According to Boltzmann equation in PBEsol, ThNBr [P4/nmm] (temperature: 300) has a PBEsol-BTE ⟨κ_lat⟩ at 300 K of 7.06 W/m-K.
According to Boltzmann equation in PBEsol, Li2TeO4 [C2/m] (temperature: 300) has a PBEsol-BTE ⟨κ_lat⟩ at 300 K of 29.36 W/m-K.
At the Boltzmann equation in PBEsol level, Ba2LaGaO5 [Ima2] (temperature: 300) shows a PBEsol-BTE ⟨κ_lat⟩ at 300 K of 1.20 W/m-K, a phonon thermal conductivity κ_ph in the direction where it is lowest, from the Boltzmann equation with the PBEsol functional at 300 K of 1.11 W/m-K, a κ_L,max/κ_L,min at 300 K from the PBEsol phonon BTE of 1.18, an average phonon linewidth-to-frequency ratio at 300 K from the Boltzmann transport equation with PBEsol of 7.3 % and an interband tunnelling share of κ_lat at 300 K (Boltzmann equation, PBEsol functional) of 42 %.
At the Boltzmann equation in PBEsol level, β-VO(PO4) (temperature: 300) shows a PBEsol-BTE ⟨κ_lat⟩ at 300 K of 4.50 W/m-K, a phonon thermal conductivity κ_ph in the direction where it is lowest, from the Boltzmann equation with the PBEsol functional at 300 K of 1.45 W/m-K, a κ_L,max/κ_L,min at 300 K from the PBEsol phonon BTE of 4.81, an average phonon linewidth-to-frequency ratio at 300 K from the Boltzmann transport equation with PBEsol of 2.1 % and an interband tunnelling share of κ_lat at 300 K (Boltzmann equation, PBEsol functional) of 12 %.
At the Boltzmann equation in PBEsol level, PbBeF4 [I41/a] (temperature: 300) shows a PBEsol-BTE ⟨κ_lat⟩ at 300 K of 1.30 W/m-K, a phonon thermal conductivity κ_ph in the direction where it is lowest, from the Boltzmann equation with the PBEsol functional at 300 K of 1.05 W/m-K, a κ_L,max/κ_L,min at 300 K from the PBEsol phonon BTE of 1.36, an average phonon linewidth-to-frequency ratio at 300 K from the Boltzmann transport equation with PBEsol of 6.1 % and an interband tunnelling share of κ_lat at 300 K (Boltzmann equation, PBEsol functional) of 28 %.
Experimentally, Y2O3 (Ia-3) has a thermal conductivity of 13.4 W/(m K) (single crystal, undoped). At the Boltzmann equation in PBEsol level, C-type Y2O3 (temperature: 300) shows a PBEsol-BTE ⟨κ_lat⟩ at 300 K of 12.58 W/m-K, a phonon thermal conductivity κ_ph in the direction where it is lowest, from the Boltzmann equation with the PBEsol functional at 300 K of 12.58 W/m-K, a κ_L,max/κ_L,min at 300 K from the PBEsol phonon BTE of 1.00, an average phonon linewidth-to-frequency ratio at 300 K from the Boltzmann transport equation with PBEsol of 1.3 % and an interband tunnelling share of κ_lat at 300 K (Boltzmann equation, PBEsol functional) of 7 %.
At the Boltzmann equation in PBEsol level, CsLaZr2O6 [Pmc21] (temperature: 300) shows a PBEsol-BTE ⟨κ_lat⟩ at 300 K of 2.28 W/m-K, a phonon thermal conductivity κ_ph in the direction where it is lowest, from the Boltzmann equation with the PBEsol functional at 300 K of 1.95 W/m-K, a κ_L,max/κ_L,min at 300 K from the PBEsol phonon BTE of 1.33, an average phonon linewidth-to-frequency ratio at 300 K from the Boltzmann transport equation with PBEsol of 4.8 % and an interband tunnelling share of κ_lat at 300 K (Boltzmann equation, PBEsol functional) of 28 %.
At the Boltzmann equation in PBEsol level, CuRhO2 [P63/mmc] (temperature: 300) shows a PBEsol-BTE ⟨κ_lat⟩ at 300 K of 69.56 W/m-K, a phonon thermal conductivity κ_ph in the direction where it is lowest, from the Boltzmann equation with the PBEsol functional at 300 K of 69.48 W/m-K, a κ_L,max/κ_L,min at 300 K from the PBEsol phonon BTE of 1.00, an average phonon linewidth-to-frequency ratio at 300 K from the Boltzmann transport equation with PBEsol of 0.4 % and an interband tunnelling share of κ_lat at 300 K (Boltzmann equation, PBEsol functional) of 0.0 %.
According to Boltzmann equation in PBEsol, FrUTaO6 [P21] (temperature: 300) has a PBEsol-BTE ⟨κ_lat⟩ at 300 K of 1.20 W/m-K, a phonon thermal conductivity κ_ph in the direction where it is lowest, from the Boltzmann equation with the PBEsol functional at 300 K of 1.09 W/m-K, a κ_L,max/κ_L,min at 300 K from the PBEsol phonon BTE of 1.16, an average phonon linewidth-to-frequency ratio at 300 K from the Boltzmann transport equation with PBEsol of 5.4 % and an interband tunnelling share of κ_lat at 300 K (Boltzmann equation, PBEsol functional) of 48 %.
According to Boltzmann equation in PBEsol, La4O4TeSe [P4/mmm] (temperature: 300) has a PBEsol-BTE ⟨κ_lat⟩ at 300 K of 6.34 W/m-K.
At the Boltzmann equation in PBEsol level, K2Li3InO4 [P-1] (temperature: 300) shows a PBEsol-BTE ⟨κ_lat⟩ at 300 K of 1.33 W/m-K, a phonon thermal conductivity κ_ph in the direction where it is lowest, from the Boltzmann equation with the PBEsol functional at 300 K of 0.94 W/m-K, a κ_L,max/κ_L,min at 300 K from the PBEsol phonon BTE of 1.75, an average phonon linewidth-to-frequency ratio at 300 K from the Boltzmann transport equation with PBEsol of 5.9 % and an interband tunnelling share of κ_lat at 300 K (Boltzmann equation, PBEsol functional) of 34 %.
Measurements on NaCoO2 (R-3m) find a thermal conductivity of 37 W/(m K) (in the basal plane, 300 K). According to Boltzmann equation in PBEsol, NaCoO2 [P63/mmc] (temperature: 300) has a PBEsol-BTE ⟨κ_lat⟩ at 300 K of 31.63 W/m-K, a phonon thermal conductivity κ_ph in the direction where it is lowest, from the Boltzmann equation with the PBEsol functional at 300 K of 7.70 W/m-K, a κ_L,max/κ_L,min at 300 K from the PBEsol phonon BTE of 5.66, an average phonon linewidth-to-frequency ratio at 300 K from the Boltzmann transport equation with PBEsol of 0.9 % and an interband tunnelling share of κ_lat at 300 K (Boltzmann equation, PBEsol functional) of 1 %.
At the Boltzmann equation in PBEsol level, ThNF [R-3m] (temperature: 300) shows a PBEsol-BTE ⟨κ_lat⟩ at 300 K of 8.71 W/m-K.